Simulation summary

We ran PBEsol on SnSiO4 (C2221) (-2% biaxial strain in the (001) plane) and found that its longest O bond length in the first coordination shell is 1.646 angstrom and its perpendicular strain ε⊥ along the (001) normal is 0.671 %.
We ran PBEsol on Ge11Si (Cm) (-1% biaxial strain in the (010) plane) and found that its E_strained − E_unstrained is 2.427 meV per atom and its half-trace of the in-plane stress tensor (compression negative) is -1.682 GPa.
When the yttrium lutetium oxide YLuO3 (P-3m1) (-0.5% biaxial strain in the (0001) plane) is calculated with PBEsol, the perpendicular strain ε⊥ along the (0001) normal is 0.556 %.
We ran PBEsol on 2H-Ag (+1.5% biaxial strain in the (0001) plane) (remark: doubtful) and found that its E_strained − E_unstrained is 4.173 meV per atom.
When GaAlO3 (R3m) is calculated with RPBE, the harmonic mean of the directional hole effective masses is 0.795 m_0.
We ran PET-OMat-S (machine-learned potential) on the W-Rh-Co compound W2RhCo5 (Amm2) and found that its bulk elastic modulus is 256 GPa.
We ran PBEsol on the potassium tantalum vanadium oxide K2TaVO6 (Amm2) and found that its CBM effective mass is 0.76 m_0.
Measurements on KI (rocksalt, Fm-3m) find a band gap of 6.0 eV. When the potassium iodide KI (Pm-3m) is calculated with GW (G0W0@PBEsol), the calculated energy gap is 5.31 eV.
We ran PBE on Ti2NBr (Pmm2) and found that its density of states N(E) averaged over approximately EF ± 0.2 eV is 0.588 states/eV per atom and its mean Fermi speed is 2.209 10⁵ m/s.
When CrAu4 (I4/m) is measured, the ordered moment is 3.2 μB (Au4X structure, for Cr, literature magnetic measurement). We ran PBEsol on the Cr-Au compound CrAu4 (I4/m) and found that its density of states N(E) averaged over approximately EF ± 0.2 eV is 0.515 states/eV per atom, its spin polarization near EF is 30.71 % and its maximum site-projected spin moment is 3.574 Bohr magnetons.
As measured, unstrained BN (hexagonal, P63/mmc) has a band gap of 5.97 eV (bulk). When h-BN (+2% biaxial strain in the (0001) plane) is calculated with GFN1-xTB (tight binding), the calculated energy gap is 3.17 eV.
When NiHI (P63/mmc) (+1.5% uniaxial strain along [0001]) is calculated with r2SCAN (remark: doubtful), the density of states N(E) averaged over approximately EF ± 0.2 eV is 0.451 states/eV per atom.
We ran LDA on K3SbS4 (Cmc21) (+1% biaxial strain in the (001) plane) and found that its calculated energy gap is 1.93 eV.
We ran r2SCAN on GaAl4P4As (R3m) (at 4 GPa) and found that its harmonic mean of the directional hole effective masses is 0.355 m_0.
We ran GFN1-xTB (tight binding) on an ultrathin sheet of gallium nitride GaN and found that its average in-plane Young's modulus of the sheet is 59.50 N/m.
In experiments on GaAs (F-43m) at ambient pressure, the volume is 22.59 Å³/atom (diffraction). We ran PET-OMat-S (machine-learned potential) on SC16 GaAs (Pa-3) (at 2 GPa) and found that its volume is 21.2 Å^3/atom.
We ran PET-MAD-S 1.6 (machine-learned potential) on ZrSi2O6 (C222) (+1.5% biaxial strain in the (010) plane) and found that its E_strained − E_unstrained is 3.092 meV per atom and its half-trace of the in-plane stress tensor (compression negative) is 1.986 GPa.
Measurements on WMoS2Se2 (alloy, P63/mmc) find an optical gap of 1.74 eV (nanostructure, UV-Vis absorbance). We ran HSE06@PBE on WMoS2Se2 (Cm) (-0.8% uniaxial strain along [010]) and found that its calculated lowest direct bandgap is 1.792 eV.
When an ultrathin sheet of platinum sulfide PtS2 (+2% biaxial strain in its plane) is calculated with PET-OMAD-S (machine-learned potential), the E_strained − E_unstrained is 8.132 meV per atom and the average in-plane stress σ2D (+ tensile, − compressive) is 1.741 N/m.
When LiScAuSn (F-43m) is calculated with BLYP, the density of states N(E) averaged over approximately EF ± 0.2 eV is 0.572 states/eV per atom and the mean Fermi speed is 3.889 10⁵ m/s.
When YLaAl2O6 (P21/c) (on the lattice of YLuAl2O6) is calculated with LAK, the harmonic mean of the directional hole effective masses is 1.548 m_0.
When Sr2Ca2As2O (Cmm2) (+2% biaxial strain in the (100) plane) is calculated with PBEsol, the CBM effective mass is 0.28 m_0.
We ran LDA on KC (I41/acd) and found that its bulk elastic modulus is 27 GPa.
We ran revPBE on double perovskite Ba2NiMoO6 (remark: not the ground state) and found that its calculated energy gap is 1.04 eV.